Simulation summary

formula & symmetry & system & method & remark & result & measured \\
\hline
cesium manganese phosphide (CsMnP) & P4/nmm, tetragonal & no spin & MS2 & - & density of states within about 0.4 eV of the Fermi energy 1.153 states/eV per atom & - \\
vanadium silicide (VSi) & Cmmm, orthorhombic & - & PBEsol & - & volume 12.7 Å³/atom & - \\
barium hafnium sulfide (BaHfS3) & P3m1, trigonal & - & PBEsol & - & effective mass of electrons 0.78 m0 & - \\
HfCoNiSi2 & I-4m2 & -2.4% biaxial strain in the (001) plane & PET-MAD-S 1.6 (machine-learned potential) & - & volume 12.8 Å³/atom & - \\
As1 Cs1 F6 & R-3, rhombohedral & on the lattice of RbAsF6 & PBE0@PBE & - & theoretical direct band gap 9.433 eV & - \\
Cd1 Cs2 O6 Se2 & R-3m, rhombohedral & - & r2SCAN & - & E_f -1.43 eV atom⁻¹ & - \\
Nb1 Se2 Te2 W1 & P3m1, trigonal & +3% biaxial strain in the (0001) plane & rev-vdW-DF2 & - & a 3.588 angstrom; c lattice constant 13.34 angstrom; theoretical density 7.706 g/cm^3; mean distance to the closest neighbouring atom 2.664 angstrom; minimum first-shell coordination distance d_min of W 2.597 angstrom; maximum distance from W to its first-shell neighbors 2.757 angstrom & - \\
MoCrSe6 & Fm-3m & - & PBE & - & theoretical density 4.458 g/cm^3; mean distance to the closest neighbouring atom 2.415 angstrom; a 9.749 angstrom; average distance from the Se site to its 2 nearest neighbors 2.437 angstrom & - \\
lithium gold chloride (Li2AuCl3) & P-3m1, trigonal & - & PBEsol & - & E_f -1.14 eV atom⁻¹ & - \\
platinum selenide (PtSe) & F-43m, cubic & - & LDA & - & density of states within about 0.2 eV of the Fermi energy 0.858 states/eV per atom; Fermi-surface average of v_F 6.470 10⁵ m/s & - \\
platinum palladium silicide (PtPdSi2) & P21/m, monoclinic & -2% biaxial strain in the (001) plane & PBEsol & - & density of states within about 0.2 eV of the Fermi energy 0.247 states/eV per atom; strain energy 10.01 meV per atom; mean in-plane stress σ_∥ (positive = tensile) -5.638 GPa & - \\
hafnium molybdenum tungsten nitride (HfMo2WN2) & P4mm, tetragonal & - & PET-OMat-S (machine-learned potential) & - & E_f -0.63 eV atom⁻¹ & - \\
cubic TiC & - & - & PBE & without LO-TO splitting & maximum zone-center phonon frequency (no LO-TO splitting) 515 cm-1 & - \\
iron nickel germanide (FeNi2Ge) & P4/mmm, tetragonal & +2% biaxial strain in the (001) plane & PBEsol & not the ground state & magnetic moment 0.60 μB/atom & - \\
Ge3 Si1 & P2/m, monoclinic & - & PET-OMat-S (machine-learned potential) & - & volume 22.9 Å³/atom & - \\
aluminum oxide (Al2O3) & R3m, rhombohedral & +0.75% uniaxial strain along [11-20] & PET-MAD-S 1.6 (machine-learned potential) & - & volume 9.1 Å³/atom & unstrained Al2O3 (R-3c): volume = 8.53 Å³/atom (diffraction) \\